Computed values

We ran MACE-MPA-0 (machine-learned potential) on IrO6Sc3 (R-3, rhombohedral) and found that its mean atomic volume is 12 Å3/atom.

We ran PET-OMat-S (machine-learned potential) on germanium diarsenide (GeAs2) (Pa-3, cubic) and found that its mean atomic volume is 22 Å3/atom.

We ran DFT (r2SCAN) on Si4Sn (Imm2, orthorhombic) and found that its mean atomic volume is 23 Å3/atom.

We ran DFT (PBEsol) on fergusonite yttrium orthoniobate and found that its mean atomic volume is 12 Å3/atom. Experiment gives YNbO4 (C2/c) a volume of 12.22 Å³/atom (diffraction).

When Mg3CdAg2 (P4/mmm) is calculated with DFT (PBEsol), the mean atomic volume is 19 Å3/atom.

When TiTaNiSi3 (Amm2) is calculated with BEEF-vdW, the mean atomic volume is 14 Å3/atom.

When TaNb2Ni2Al7 (Cm) is calculated with DFT (r2SCAN), the mean atomic volume is 15 Å3/atom.

When TlPtAsO6 (P312) is calculated with TM, the mean atomic volume is 12 Å3/atom.

When CoY (Cmcm, orthorhombic) is calculated with DFT (PBEsol), the mean atomic volume is 19 Å3/atom.

When Ba3LaCu4 (P4/mmm) is calculated with DFT (r2SCAN), the mean atomic volume is 29 Å3/atom.

When Bi2Cl8Hg3S2 (C2/m, monoclinic) is calculated with r2SCAN+D3(BJ), the mean atomic volume is 27 Å3/atom. In experiments on it, the volume is 26.40 Å³/atom (293 K, diffraction).

When Hf2TiSe6 (R-3) is calculated with rev-vdW-DF2, the mean atomic volume is 24 Å3/atom.